1. Si₃Ge₂Sn [No. 44], -1.6% [100] uniaxial strain: DFT (PBEsol) volume per atom 22.9 Å³/atom
2. InAl₂As₃ [No. 156]: PBEsol+D3 volume per atom 24.6 Å³/atom
3. Mg2InSbO2 [I4/mmm], at 4 GPa: DFT (PBE) volume per atom 16.1 Å³/atom
4. In₂Ga₃AlAs₆ [No. 8], under biaxial strain of +1% in the (001) plane: MACE-MPA-0 (machine-learned potential) volume per atom 26.0 Å³/atom
5. ordered In₀.₅Al₀.₅Sb [No. 160]: WC volume per atom 32.3 Å³/atom
6. Tl2As2TiS6 [P-3]: PW91 volume per atom 25.2 Å³/atom
7. KLuAg8Sb4 [C2/m]: DFT (PBE) volume per atom 22.8 Å³/atom
8. Mg₂PtPb [No. 194], at p = 0.5 GPa: PET-OMat-S (machine-learned potential) volume per atom 20.9 Å³/atom
9. CaNi₂Se₄ [No. 227]: MACE-MPA-0 (machine-learned potential) volume per atom 22.6 Å³/atom
10. ordered Hf₀.₁₂₅Zr₀.₈₇₅N [No. 139], +1% [100] uniaxial strain: PET-OMat-S (machine-learned potential) volume per atom 12.1 Å³/atom
11. ordered Hf₀.₅Zr₀.₅O₂ [No. 88]: rev-vdW-DF2 volume per atom 11.1 Å³/atom
12. Ti₆AlSiC₄ [No. 187], +1% [11̄00] uniaxial strain: DFT (PBE) volume per atom 12.5 Å³/atom
13. CuGaI₃Br [No. 8]: PBE+D3(BJ) volume per atom 29.5 Å³/atom
14. BaCdF₄ [No. 123]: DFT (PBE) volume per atom 16.8 Å³/atom
15. TaRe₂Mo₂P₅ [No. 38], at p = 7.5 GPa: PET-OMat-S (machine-learned potential) volume per atom 14.2 Å³/atom
16. CuFeV₄O₁₂ [No. 2], +1% [100] uniaxial strain: DFT-LDA volume per atom 12.1 Å³/atom
17. Na₂GeSnO₄ [No. 187]: DFT (PBE) volume per atom 15.0 Å³/atom
18. Sr2CaMoO6 [Fm-3m]: PET-OMat-S (machine-learned potential) volume per atom 14.4 Å³/atom; vs lab value: Sr2CaMoO6 (P21/c): volume 13.79 Å³/atom (diffraction)
19. chalcopyrite CdSiAs₂: DFT (PBEsol) volume per atom 23.7 Å³/atom
20. Sn₄Ge₂SeTe₅ [No. 156], under biaxial strain of +3% in the (0001) plane: DFT (PBEsol) volume per atom 29.4 Å³/atom
21. NbReSi₄ [No. 12], under biaxial strain of +2.4% in the (001) plane: DFT (PBE) volume per atom 14.4 Å³/atom
22. TiNbSi₄ [No. 38]: PET-OMat-S (machine-learned potential) volume per atom 14.7 Å³/atom
23. Pb₆SnS₇ [No. 148]: DFT (PBE) volume per atom 26.9 Å³/atom
24. YSc₂GaN₄ [No. 1]: DFT-LDA volume per atom 11.5 Å³/atom